r²SCAN run on rhombohedral PtMg in R-3m finished: density = 11.36 g/cm³, mean distance to the nearest neighbour = 2.710 Å, lattice constant a = 2.970 Å, lattice constant c = 12.59 Å, shortest distance from Pt to another atom = 2.710 Å
PBEsol run on Ni3Ag3Sn2 in Amm2 finished: density = 10.01 g/cm³, mean distance to the nearest neighbour = 2.659 Å, lattice constant a = 4.448 Å, lattice constant b = 5.621 Å, lattice constant c = 9.782 Å, mean distance from the Ag site to its 12 nearest neighbours = 2.800 Å
r²SCAN run on tetragonal GaAl5N6 in P4/mmm finished: density = 4.741 g/cm³, mean distance to the nearest neighbour = 2.011 Å, lattice constant a = 2.876 Å, lattice constant c = 12.22 Å, mean distance from the Ga site to its 6 nearest neighbours = 2.057 Å
PBEsol run on antiperovskite Ca3SnO in Pm-3m finished: density = 3.890 g/cm³, mean distance to the nearest neighbour = 2.585 Å, lattice constant a = 4.774 Å, mean distance from the Ca site to its 2 nearest neighbours = 2.387 Å [observed: a = 4.834 Å (diffraction)]
PBEsol run on AuPdAl4 in Cccm finished: density = 6.913 g/cm³, mean distance to the nearest neighbour = 2.635 Å, lattice constant a = 5.217 Å, lattice constant b = 8.724 Å, lattice constant c = 8.683 Å, mean distance from the Pd site to its 10 nearest neighbours = 2.641 Å
PBEsol run on tetragonal Pb2LaNaO6 in I-42m finished: density = 7.742 g/cm³, mean distance to the nearest neighbour = 2.235 Å, lattice constant a = 5.792 Å, lattice constant c = 8.596 Å, mean distance from the Pb site to its 6 nearest neighbours = 2.156 Å
LDA run on rocksalt VC in Fm-3m finished: density = 6.119 g/cm³, mean distance to the nearest neighbour = 2.044 Å, lattice constant a = 4.088 Å, mean distance from the V site to its 6 nearest neighbours = 2.044 Å [observed: density = 5.8 g/cm³ (NaCl type, X-ray density), a = 4.163 Å]
PBEsol run on tetragonal Li5FBr4 in I4/mmm finished: density = 3.243 g/cm³, mean distance to the nearest neighbour = 2.377 Å, lattice constant a = 8.610 Å, lattice constant c = 5.157 Å, mean distance from the Li site to its first shell of neighbours = 2.568 Å
PBE+D3(BJ) run on trigonal MoTa3S7Se in P3m1 finished: density = 6.937 g/cm³, mean distance to the nearest neighbour = 2.461 Å, lattice constant a = 3.280 Å, lattice constant c = 24.20 Å, mean distance from the Ta site to its 6 nearest neighbours = 2.479 Å
rev-vdW-DF2 run on hexagonal SnMgS2 in P-6m2 finished: density = 2.938 g/cm³, mean distance to the nearest neighbour = 2.509 Å, lattice constant a = 4.025 Å, lattice constant c = 16.69 Å, mean distance from the Mg site to its 3 nearest neighbours = 2.337 Å
PBE run on orthorhombic CuNi2Ir in Cmcm finished: density = 12.76 g/cm³, mean distance to the nearest neighbour = 2.543 Å
PBEsol run on tetragonal Nb2Zr2HfN5 in I4mm finished: density = 9.162 g/cm³, mean distance to the nearest neighbour = 2.215 Å, lattice constant a = 3.159 Å, lattice constant c = 22.41 Å, mean distance from the Zr site to its 6 nearest neighbours = 2.239 Å
rev-vdW-DF2 run on CdI2-type FeCl2, C2/m symmetry prior to optimization finished: density = 3.464 g/cm³, mean distance to the nearest neighbour = 2.449 Å, lattice constant a = 3.473 Å, lattice constant c = 5.818 Å, shortest distance from Fe to another atom = 2.449 Å [observed: FeCl2 (lawrencite, R-3m): density = 3.212 g/cm³ (X-ray)]
PBE run on HfN in P63/mmc finished: density = 13.05 g/cm³, mean distance to the nearest neighbour = 2.310 Å, lattice constant a = 3.156 Å, mean distance from the Hf site to its 6 nearest neighbours = 2.310 Å [observed: HfN (Fm-3m): density = 13840 kg/m³]
PBE run on tetragonal MoOsK2O6 in P4/mmm finished: density = 6.288 g/cm³, mean distance to the nearest neighbour = 2.113 Å, lattice constant a = 3.935 Å, lattice constant c = 7.853 Å, mean distance from the Os site to its 6 nearest neighbours = 1.981 Å
PBEsol run on TiAlO3 in R-3 finished: density = 4.298 g/cm³, mean distance to the nearest neighbour = 1.889 Å, lattice constant a = 4.890 Å, lattice constant c = 13.75 Å, shortest distance from Al to another atom = 1.860 Å
PBEsol run on Cd4Zn4Te7Se in P3m1 finished: density = 5.776 g/cm³, mean distance to the nearest neighbour = 2.626 Å, lattice constant a = 8.779 Å, lattice constant c = 7.251 Å, mean distance from the Zn site to its 4 nearest neighbours = 2.646 Å
LDA run on trigonal In2GaSb2As in P3m1 finished: density = 5.772 g/cm³, mean distance to the nearest neighbour = 2.651 Å, lattice constant a = 4.369 Å, lattice constant c = 10.75 Å, mean distance from the Sb site to its 4 nearest neighbours = 2.726 Å
r²SCAN run on cubic In in I-43d, -3% (001) biaxial strain finished: density = 7.289 g/cm³, mean distance to the nearest neighbour = 3.137 Å, shortest distance from In to its first shell of neighbours = 3.137 Å, longest distance from In to its first shell of neighbours = 3.253 Å, strain normal to the (001) plane = 4.792 % [observed: unstrained In (A6, I4/mmm): density = 7.31 g/cm³ (298 K)]
r²SCAN run on cubic TiHfLaKO6 in F-43m finished: density = 6.498 g/cm³, mean distance to the nearest neighbour = 2.136 Å, lattice constant a = 7.997 Å, mean distance from the K site to its 12 nearest neighbours = 2.828 Å
rev-vdW-DF2 run on monoclinic ordered WS0.25Te1.75 in Pm finished: density = 9.336 g/cm³, mean distance to the nearest neighbour = 2.656 Å, lattice constant a = 6.033 Å, lattice constant b = 3.487 Å, lattice constant c = 14.04 Å, β of the conventional cell = 90.09 °
r2SCAN+rVV10 run on tetragonal ordered PbS0.5Se0.5 in P4mm finished: density = 7.876 g/cm³, mean distance to the nearest neighbour = 2.950 Å, lattice constant a = 4.269 Å, lattice constant c = 6.077 Å, mean distance from the Pb site to its 3 nearest neighbours = 2.997 Å
PBE run on CuAu-ordered Al0.5Ga0.5As finished: density = 4.328 g/cm³, mean distance to the nearest neighbour = 2.483 Å, lattice constant a = 4.062 Å, lattice constant c = 5.732 Å, mean distance from the As site to its 4 nearest neighbours = 2.486 Å
PBEsol run on hexagonal MnS in P63mc, under 2 GPa (remark: doubtful) finished: density = 5.737 g/cm³, mean distance to the nearest neighbour = 2.140 Å, shortest distance from Mn to another atom = 2.140 Å [observed: MnS (α, cubic, Fm-3m) at ambient pressure: density = 4 g/cm³ (298 K)]
PBE run on orthorhombic PTaO4 in Cmmm finished: density = 6.681 g/cm³, mean distance to the nearest neighbour = 2.002 Å, lattice constant a = 6.600 Å, lattice constant b = 6.796 Å, lattice constant c = 3.057 Å, mean distance from the P site to its 6 nearest neighbours = 2.036 Å
PBEsol run on trigonal Al5InSb6 in P3m1 finished: density = 4.496 g/cm³, mean distance to the nearest neighbour = 2.678 Å, lattice constant a = 4.405 Å, lattice constant c = 21.54 Å, mean distance from the Sb site to its 4 nearest neighbours = 2.697 Å
r²SCAN run on orthorhombic ordered Ba0.5Sr0.5ZrO3 in Cmmm finished: density = 5.766 g/cm³, mean distance to the nearest neighbour = 2.228 Å, lattice constant a = 8.286 Å, lattice constant b = 8.336 Å, lattice constant c = 4.198 Å, shortest distance from Zr to another atom = 2.088 Å
PBE run on monoclinic AuB3O6 in C2 finished: density = 4.341 g/cm³, mean distance to the nearest neighbour = 1.446 Å, lattice constant a = 6.543 Å, lattice constant b = 6.167 Å, lattice constant c = 6.206 Å, β of the conventional cell = 96.27 °
r2SCAN+rVV10 run on hexagonal GaBN2 in P-62m finished: density = 4.014 g/cm³, mean distance to the nearest neighbour = 1.559 Å, lattice constant a = 4.928 Å, lattice constant c = 6.407 Å, mean distance from the Ga site to its 3 nearest neighbours = 1.819 Å
LDA run on Cd3Sc2SiO8 in Cm finished: density = 5.644 g/cm³, mean distance to the nearest neighbour = 1.969 Å, lattice constant a = 18.00 Å, lattice constant b = 3.170 Å, lattice constant c = 6.098 Å, β of the conventional cell = 99.59 °
PBE run on tetragonal ordered AlAs0.5P0.5 in P-4m2 finished: density = 3.000 g/cm³, mean distance to the nearest neighbour = 2.417 Å, lattice constant a = 3.972 Å, lattice constant c = 5.609 Å, mean distance from the P site to its 4 nearest neighbours = 2.403 Å
r²SCAN run on monoclinic ordered Hf0.25Ti0.75Si in P21/m, P21/m ordering, 40% unlike pairs finished: density = 5.880 g/cm³, mean distance to the nearest neighbour = 2.497 Å, lattice constant a = 6.612 Å, lattice constant b = 3.667 Å, lattice constant c = 10.12 Å, β of the conventional cell = 90.52 °